First-principles data

When Zr4AgIn (Cmmm, No. 65) is calculated with DFT (r2SCAN), the elastic shear modulus is 29.3 GPa, the Young's modulus (Y) is 79.6 GPa, the lateral contraction ratio ν is 0.36, the density ρ is 7.46 g/cc, the bulk modulus (K) is 91.0 GPa and the universal anisotropy index A^U is 2.6.

When Ba3MgU2O9 (P-3m1, No. 164) is calculated with r2SCAN+U, the elastic shear modulus is 60.5 GPa, the Young's modulus (Y) is 155 GPa, the lateral contraction ratio ν is 0.28, the density ρ is 7.46 g/cc, the bulk modulus (K) is 118 GPa and the universal anisotropy index A^U is 0.01.

We ran DFT (r2SCAN) on BaCr2AsO10 (P-1, No. 2) and found that its elastic shear modulus is 18.0 GPa, its Young's modulus (Y) is 46.2 GPa, its lateral contraction ratio ν is 0.29, its density ρ is 3.82 g/cc, its bulk modulus (K) is 34.1 GPa and its universal anisotropy index A^U is 0.67.

When Ba2ScCl7 (P21, No. 4) is calculated with r2SCAN+rVV10, the elastic shear modulus is 10.4 GPa, the Young's modulus (Y) is 27.7 GPa, the lateral contraction ratio ν is 0.34, the density ρ is 3.43 g/cc, the bulk modulus (K) is 27.4 GPa and the universal anisotropy index A^U is 0.66.

We ran r2SCAN+rVV10 on CsBaPS4 (Pnma, No. 62) and found that its elastic shear modulus is 12.6 GPa, its Young's modulus (Y) is 32.5 GPa, its lateral contraction ratio ν is 0.29, its density ρ is 3.59 g/cc, its bulk modulus (K) is 25.9 GPa and its universal anisotropy index A^U is 0.88.

We ran DFT (r2SCAN) on Y2Pt9Ge (P4/mmm, No. 123) and found that its elastic shear modulus is 61.4 GPa, its Young's modulus (Y) is 167 GPa, its lateral contraction ratio ν is 0.36, its density ρ is 16.8 g/cc, its bulk modulus (K) is 198 GPa and its universal anisotropy index A^U is 0.56.

We ran DFT (r2SCAN) on quaternary Heusler VFeCoAl (F-43m, No. 216) and found that its elastic shear modulus is 125 GPa, its Young's modulus (Y) is 304 GPa, its lateral contraction ratio ν is 0.22, its density ρ is 6.80 g/cc, its bulk modulus (K) is 181 GPa and its universal anisotropy index A^U is 0.13.

When Y8GeAs3Se4 (R-3m, No. 166) is calculated with DFT (r2SCAN), the elastic shear modulus is 52.6 GPa, the Young's modulus (Y) is 129 GPa, the lateral contraction ratio ν is 0.23, the density ρ is 5.61 g/cc, the bulk modulus (K) is 79.0 GPa and the universal anisotropy index A^U is 0.63.

We ran DFT (r2SCAN) on ZrTiPdAg (P4mm) and found that its elastic shear modulus is 58.5 GPa, its Young's modulus (Y) is 152 GPa, its lateral contraction ratio ν is 0.30, its density ρ is 8.26 g/cc, its bulk modulus (K) is 125 GPa and its universal anisotropy index A^U is 0.83.

When BaFeRuP2 (I-4m2, No. 119) is calculated with DFT (r2SCAN), the elastic shear modulus is 43.8 GPa, the Young's modulus (Y) is 111 GPa, the lateral contraction ratio ν is 0.27, the density ρ is 6.10 g/cc, the bulk modulus (K) is 80.8 GPa and the universal anisotropy index A^U is 0.30.

When LaIr2Ge (I41/amd, No. 141) is calculated with DFT (r2SCAN), the elastic shear modulus is 60.6 GPa, the Young's modulus (Y) is 161 GPa, the lateral contraction ratio ν is 0.33, the density ρ is 12.5 g/cc, the bulk modulus (K) is 159 GPa and the universal anisotropy index A^U is 0.15.

We ran r2SCAN+U on ZnCoO(PO4) (P-1) and found that its elastic shear modulus is 57.9 GPa, its Young's modulus (Y) is 149 GPa, its lateral contraction ratio ν is 0.29, its density ρ is 4.51 g/cc, its bulk modulus (K) is 113 GPa and its universal anisotropy index A^U is 0.46.

When Sc2AgSi3 (Fmmm, No. 69) is calculated with DFT (r2SCAN), the elastic shear modulus is 52.2 GPa, the Young's modulus (Y) is 134 GPa, the lateral contraction ratio ν is 0.28, the density ρ is 4.43 g/cc, the bulk modulus (K) is 95.2 GPa and the universal anisotropy index A^U is 0.50.

We ran DFT (r2SCAN) on Au8Al2Ge (C2/m, No. 12) and found that its elastic shear modulus is 16.6 GPa, its Young's modulus (Y) is 47.5 GPa, its lateral contraction ratio ν is 0.43, its density ρ is 14.9 g/cc, its bulk modulus (K) is 115 GPa and its universal anisotropy index A^U is 2.4.

When Cs3Gd(PO4)2 (P21, No. 4) is calculated with DFT (r2SCAN), the elastic shear modulus is 16.5 GPa, the Young's modulus (Y) is 43.4 GPa, the lateral contraction ratio ν is 0.32, the density ρ is 4.54 g/cc, the bulk modulus (K) is 39.6 GPa and the universal anisotropy index A^U is 0.08.

We ran DFT (r2SCAN) on NiSnSe (Pca21, No. 29) and found that its elastic shear modulus is 56.9 GPa, its Young's modulus (Y) is 143 GPa, its lateral contraction ratio ν is 0.26, its density ρ is 7.65 g/cc, its bulk modulus (K) is 99.2 GPa and its universal anisotropy index A^U is 0.35.

We ran DFT (r2SCAN) on Y3Zr4 (P63/m, No. 176) and found that its elastic shear modulus is 32.2 GPa, its Young's modulus (Y) is 82.8 GPa, its lateral contraction ratio ν is 0.29, its density ρ is 5.55 g/cc, its bulk modulus (K) is 64.3 GPa and its universal anisotropy index A^U is 0.04.

When Mg3Ag4In (R-3m, No. 166) is calculated with DFT (r2SCAN), the elastic shear modulus is 30.0 GPa, the Young's modulus (Y) is 79.4 GPa, the lateral contraction ratio ν is 0.32, the density ρ is 6.99 g/cc, the bulk modulus (K) is 75.2 GPa and the universal anisotropy index A^U is 4.0.

We ran DFT (r2SCAN) on Ti2S3 (C2/m, No. 12) and found that its elastic shear modulus is 61.6 GPa, its Young's modulus (Y) is 149 GPa, its lateral contraction ratio ν is 0.21, its density ρ is 3.65 g/cc, its bulk modulus (K) is 85.2 GPa and its universal anisotropy index A^U is 0.25. In experiments on Ti2S3 (hexagonal), the density is 3.56 g/cm³.

We ran DFT (r2SCAN) on Y4Cu3O4S4 (I-42m) and found that its elastic shear modulus is 41.1 GPa, its Young's modulus (Y) is 107 GPa, its lateral contraction ratio ν is 0.30, its density ρ is 5.15 g/cc, its bulk modulus (K) is 86.9 GPa and its universal anisotropy index A^U is 0.58.

We ran r2SCAN+rVV10 on PdTe2 (Pnma, No. 62) and found that its elastic shear modulus is 28.7 GPa, its Young's modulus (Y) is 75.7 GPa, its lateral contraction ratio ν is 0.32, its density ρ is 8.05 g/cc, its bulk modulus (K) is 68.8 GPa and its universal anisotropy index A^U is 0.19. In experiments on PdTe2 (CdI2 type, P-3m1), the density is 8.29 g/cm³ (polycrystal). In experiments on PdTe2 (trigonal CdI2 type, P-3m1), the bulk modulus is 102 GPa (high-pressure X-ray diffraction).

We ran DFT (r2SCAN) on Tb2Mn3Si5 (P4/mnc, No. 128) and found that its elastic shear modulus is 90.7 GPa, its Young's modulus (Y) is 212 GPa, its lateral contraction ratio ν is 0.17, its density ρ is 6.64 g/cc, its bulk modulus (K) is 106 GPa and its universal anisotropy index A^U is 0.02.

We ran DFT (r2SCAN) on MgS (P63mc, No. 186) and found that its elastic shear modulus is 21.2 GPa, its Young's modulus (Y) is 56.9 GPa, its lateral contraction ratio ν is 0.34, its density ρ is 2.06 g/cc, its bulk modulus (K) is 59.9 GPa and its universal anisotropy index A^U is 0.14. When MgS (Fm-3m) is measured, the bulk modulus is 78.9 GPa (powder, high-pressure equation of state). When MgS (cubic, Fm-3m) is measured, the density is 2.68 g/cm³ (298 K).

When SrSbAs (P21/m, No. 11) is calculated with r2SCAN+rVV10, the elastic shear modulus is 25.9 GPa, the Young's modulus (Y) is 64.5 GPa, the lateral contraction ratio ν is 0.25, the density ρ is 5.51 g/cc, the bulk modulus (K) is 41.5 GPa and the universal anisotropy index A^U is 0.51.